compound & symmetry & measured & method & result \\
\hline
Li$_{2}$BaPbF$_{6}$ & No. 225 & - & HSE06 & volume per atom 12.3 Å^3/atom \\
Sb2SeS2 & P21 & Sb2SeS2 (alloy, Pnma): band gap = 1.42 eV (film, optical transmission) & HSE06 & calculated minimum vertical gap between the valence and conduction bands 1.62 eV \\
YPdTl & No. 189 & - & r²SCAN & elastic shear modulus 31.2 GPa; Young's modulus (Y) 84 GPa \\
CrMnBe4 & F-43m & - & r²SCAN & elastic shear modulus 152 GPa; Young's modulus (Y) 305 GPa \\
Ba$_{5}$Ta$_{4}$S$_{15}$ & No. 15 & - & HSEsol & enthalpy of formation -1.68 eV atom⁻¹ \\
BaI$_{2}$ & No. 141 & BaI2 (Pnma): cohesive energy = 236.3 kcal/mol, or 3.416 eV per atom; BaI2 (orthorhombic, Pnma): density = 5.15 g/cm³ (298 K) & PBE & mass per unit volume 3.42 g/cm3; energy relative to the most stable decomposition products 40 meV/atom; E$_{coh}$ 3.29 eV atom⁻¹ \\
Rb$_{5}$S$_{2}$Cl & No. 14 & - & r2SCAN+rVV10 & calculated electronic band gap 2.26 eV \\
GaVO$_{4}$ & No. 109 & - & r2SCAN+rVV10 & volume per atom 9.8 Å^3/atom \\
CaMnSn & No. 189 & - & r²SCAN & mass per unit volume 4.82 g/cm3; energy relative to the most stable decomposition products 59 meV/atom; E$_{coh}$ 3.34 eV atom⁻¹; DOS at the Fermi level 0.06 per eV per atom \\
CsBr$_{2}$F & No. 123 & - & the RPA on the volume (on PBEsol's orbitals) & RPA atomic volume 32.57 Å^3/atom \\
cubic antiperovskite La$_{3}$AlN & - & - & r2SCAN+rVV10 & volume per atom 26.3 Å^3/atom \\
TlReO4 & P-1 & TlReO4 (phase not stated): density = 6.89 g/cm³ & r2SCAN+rVV10 & mass per unit volume 7.41 g/cm3; E$_{coh}$ 5.27 eV atom⁻¹ \\
Ra$_{2}$SiS$_{4}$ & No. 12 & - & r2SCANh & volume per atom 28.6 Å^3/atom \\
NiMnO(PO$_{4}$) & No. 15 & - & r²SCAN & volume per atom 10.7 Å^3/atom \\
AgHgSBr & Pmma & - & HSE06+D3 & magnetic moment 0.00 μB per atom \\
KCu3Se2 & P-3m1 & - & DD-r2SCANH with spin-orbit coupling & DD-r²SCANH direct–fundamental gap difference E$_{g}$,dir − E$_{g}$ 0.32 eV \\